At the PBE+U level, tetragonal vanadium difluoride in P4_2/mnm, No. 136 ((001) in-plane biaxial strain of -1%) shows a net spin moment of 1.00 μB per atom.
According to vdW-DF-C09, TiV3O8 in P2/m (at 5 GPa) has a net spin moment of 0.25 μB per atom.
According to DFT-PBEsol, CrNiAs in P-62m has a net spin moment of 0.94 μB per atom. In the lab, it shows a saturation moment per atom of 0.3713 μB (powder, 4.2 K, SQUID magnetometry).
At the DFT-r2SCAN level, orthorhombic AlFeBa2O5 in Imma, No. 74 shows a net spin moment of 0.00 μB per atom.
At the DFT-r2SCAN level, rhombohedral FeMnO3 in R3c, No. 161 (external pressure of 6 GPa) shows a net spin moment of 1.20 μB per atom.
According to DFT (LDA), trigonal VHfGeO6 in P3m1, No. 156 (external pressure of 10 GPa) has a net spin moment of 0.11 μB per atom.
According to DFT-PBE, tetragonal NbTiO4 in I-4m2, No. 119 ((001) plane strained biaxially by +3.6%, remaining dimensions unchanged) has a net spin moment of 0.11 μB per atom.
According to DFT-r2SCAN, Gd2SeP in R-3m (+1.5% biaxial strain in the (0001) plane) has a net spin moment of 0.00 μB per atom.
According to DFT-PBE, CdI2-type iron(II) chloride has a net spin moment of 1.33 μB per atom. When FeCl2 (R-3m) is measured, the saturation moment per atom is 1.467 μB (single crystal, in a saturating field, 4.2 K, saturation magnetisation above the metamagnetic transition).
At the DFT (LDA) level, B2 TiCo in Pm-3m (-2.25% uniaxial strain along [111], other dimensions held) shows a net spin moment of 0.00 μB per atom.
According to DFT-PBEsol, monoclinic Co5Ru in C2/m, No. 12 ((100) in-plane biaxial strain of -3%) has a net spin moment of 1.10 μB per atom.
According to DFT-PBE, PbRuO3Se in Amm2 (on the lattice of PbRuO3S) has a net spin moment of 0.21 μB per atom.
According to DFT-PBEsol, orthorhombic VBaO2S in Pmm2, No. 25 (under uniaxial strain of +2.25% in the [010] direction, other dimensions fixed) has a net spin moment of 0.17 μB per atom.
At the DFT-r2SCAN level, rhombohedral SnHfMn2O6 in R3, No. 146 shows a net spin moment of 0.00 μB per atom.
According to DFT-PBE, L12 Ni3Cu has a net spin moment of 0.37 μB per atom.
At the DFT (LDA) level, Pb2NbTiO6 in P4/mmm shows a net spin moment of 0.00 μB per atom.
At the LAK level, monoclinic MnSeTe in P2_1/c, No. 14 shows a net spin moment of 0.31 μB per atom.
At the DFT-PBEsol level, orthorhombic ZnFe4B4Si in Cmmm, No. 65 (ferromagnetic) shows a net spin moment of 0.47 μB per atom.
According to DFT-PBEsol, gamma′-trinickel aluminide has a net spin moment of 0.17 μB per atom. In experiments on Ni3Al (Pm-3m), the saturation moment per atom is 0.0563 μB (magnetization measurement).
According to DFT (LDA), tetragonal Al2CoIr in P4/mmm, No. 123 (under uniaxial strain of +2.4% in the [100] direction, other dimensions fixed) has a net spin moment of 0.00 μB per atom.
At the DFT-PBE level, monoclinic Pt4CoFe3 in C2/m, No. 12 (under uniaxial strain of +1% in the [001] direction, other dimensions fixed) shows a net spin moment of 1.55 μB per atom.
According to revPBE, tetragonal ZnCoCs6Cl10 in I-42m, No. 121 (uniaxial [110] strain of -2.4%) has a net spin moment of 0.17 μB per atom.
According to DFT-PBE, tetragonal dimanganese antimonide (uniaxial [001] strain of +3%) has a net spin moment of 0.00 μB per atom. As measured, unstrained Mn2Sb (P4/nmm) has a saturation moment per atom of 0.627 μB (0 K, absolute saturation).
According to DFT-PBEsol, cubic manganese gallium nitride in Pm-3m, No. 221 ((001) plane strained biaxially by +1.5%, remaining dimensions unchanged) has a net spin moment of 0.62 μB per atom.
At the DFT-PBEsol level, orthorhombic Ni4Pt4CoFe3 in Pmm2, No. 25 shows a net spin moment of 1.27 μB per atom.
At the PBE+U level, triclinic Fe6Ti2LiO13 in P1, No. 1 shows a net spin moment of 0.86 μB per atom.
At the DFT (LDA) level, Hf2TiVN4 in Cmmm (-1% biaxial strain in the (001) plane) shows a net spin moment of 0.08 μB per atom.
According to DFT-r2SCAN, tetragonal TaTiO4 in P-4m2, No. 115 has a net spin moment of 0.16 μB per atom.
At the DFT-PBE level, monoclinic PtCoGeSi in Pm, No. 6 (cell parameters taken from PdPtGeSi) shows a net spin moment of 0.01 μB per atom.
At the DFT-PBEsol level, FeCoPd2 in Fm-3m shows a net spin moment of 1.39 μB per atom.
According to DFT-r2SCAN, tetragonal magnesium chromite in I4_1/amd, No. 141 has a net spin moment of 0.00 μB per atom.
At the DFT-PBE level, tetragonal Pb2Fe4Sr in I4/mcm, No. 140 shows a net spin moment of 1.38 μB per atom.